DFT results

At the r2SCAN level, Sn on the Pb site (Sn_Pb) in Cd3PbSSe3 in Pmm2, #25 (substituted fraction x = 1/4) shows a lattice parameter a of 4.332 Å, a lattice parameter b of 9.091 Å, a lattice constant c of 6.136 Å, an avg. dopant–NN distance (4 neighbors) of 2.883 Å and a ΔV/V (per-atom volumes) of -0.262 %.
At the r2SCAN+rVV10 level, Hf on the Sc site (Hf_Sc) (site 4 of 4) in AlSc4YN6 in Pm, #6 (substituted fraction x = 1/16) (remark: doubtful: it includes the strain energy of another functional's geometry) shows a substitution energy of -0.32 eV.
According to r2SCAN+D3(BJ), ReMoS4 in Pm, #6 has a lattice parameter a of 6.395 Å, a lattice parameter b of 3.100 Å, a lattice constant c of 11.26 Å, a mass density of 6.347 g/cm^3, a mean NN distance of 2.369 Å and a lattice angle β of the conventional cell of 105.8 degrees.
According to r2SCAN, scandium monosulfide in P63/mmc, #194 has a mean atomic volume of 18.0 A^3/atom. Experimentally, ScS (Fm-3m) has a volume of 17.23 Å³/atom (diffraction).
At the HSE06 level, GaSc4YN6 in P3m1, #156 shows a lattice parameter a of 3.203 Å, a lattice constant c of 15.51 Å, a mass density of 5.091 g/cm^3, a mean NN distance of 2.240 Å and a mean Ga–neighbor distance (6 nearest neighbors) of 2.187 Å.
At the r2SCAN level, the (110) facet of AgPt5 in P4/mmm, #123 (d_slab = 9.8 Å) shows an E_surf of 1.91 J m-2.
At the r2SCAN+D4 level, the neutral O vacancy (V_O) in barium cuprate in P4/mmm, #123 (32 atoms/cell) shows a D(E) averaged from about 0.4 eV below to about 0.4 eV above EF of 0.195 states/eV per atom.
At the HSE06 level, GaAl5Si6P6 in Cm, #8 shows a mass density of 2.522 g/cm^3, a mean NN distance of 2.334 Å, a lattice parameter a of 6.674 Å, a lattice parameter b of 11.56 Å, a lattice constant c of 9.797 Å and a lattice angle β of the conventional cell of 103.1 degrees.
At the HSE06 level, the (100) surface of Nb2CuSi2 in Immm (12.8 Å film) shows a work function Φ of 4.27 eV.
According to r2SCAN, Ag on the Pd site (Ag_Pd) in Zn2Pd2Ca in P4/mbm, #127 (substituted fraction x = 1/12) has a D(E) averaged from about 0.4 eV below to about 0.4 eV above EF of 0.335 states/eV per atom.
According to r2SCAN, Li4TaNbV2S8 in Imm2 has a ΔHf of -1.41 eV per atom.
According to HSE06, a neutral H interstitial (H_i) in MnCs3H5 in I4/mcm, #140 (36 atoms/cell) has a computed largest gap near EF of 2.929 eV, a computed E_gap (HOMO-LUMO) of 2.929 eV, a M_tot per cell of 19 Bohr magnetons and a largest atomic spin magnetic moment of 3.789 Bohr magnetons.
At the PBEsol level, TiAl5 in Cmmm shows a computed band gap of 0.00 eV.
At the vdW-DF level, Ir on the Sc site (Ir_Sc) in discandium carbide in P-3m1, #164 (substituted fraction x = 1/18) shows a D(E) averaged from about 0.4 eV below to about 0.4 eV above EF of 0.717 states/eV per atom.
According to HSE06, the (11-20) facet of AlB2-type Ga2Ba in P6/mmm, #191 (d_slab = 13.1 Å) has a work function Φ of 3.15 eV.
At the HSE06 level, SnTiBa2O6 in Fm-3m, #225 shows a computed largest gap near EF of 4.530 eV and a computed E_gap (HOMO-LUMO) of 4.530 eV.